{"compound": "w-BN", "space_group": "P63mc", "system": "neutral H interstitial, 36-atom cell", "method": "r2SCAN", "net spin moment of the cell [μB]": 1, "largest spin moment on one atom [μB]": 0.366}
{"compound": "CdZnCl4", "space_group": "C2/m", "system": "sheet, 1 layer", "method": "HSE06@PBE", "calculated band gap [eV]": 5.5}
{"compound": "cubic Pb4TeS3", "space_group": "Pm-3m, #221", "method": "rev-vdW-DF2", "volume [Å³ per atom]": 30}
{"compound": "trigonal Sc2TiRu3", "space_group": "P-3m1, #164", "method": "LDA", "remark": "doubtful", "density of states within about 0.4 eV of the Fermi level [states/eV per atom]": 0.629}
{"compound": "perovskite lanthanum scandium oxide", "system": "(001) facet, 8.5 Å film", "method": "PBEsol", "calculated smallest direct gap [eV]": 3.567, "lab value": "bulk LaScO3 (Pnma): band gap 6.0 eV (onset of optical conductivity)"}
{"compound": "tetragonal SrPd2Ge2", "space_group": "I4/mmm, #139", "system": "(100) facet, 8.7 Å film", "method": "WC", "density of states within about 0.2 eV of the Fermi level [states/eV per atom]": 0.585}
{"compound": "orthorhombic LiBiCl2Br2", "space_group": "Cmmm, #65", "system": "Br_Cl^{×} center, 24-atom cell, from the pure elements", "method": "revPBE+D3(BJ)", "formation energy [eV]": 0.3}
{"compound": "cubic Sn3SiGe4", "space_group": "P-43m, #215", "system": "Al_Sn center, 1 in 12", "method": "MACE-MPA-0 (machine-learned potential)", "substitution energy [eV]": -0.1}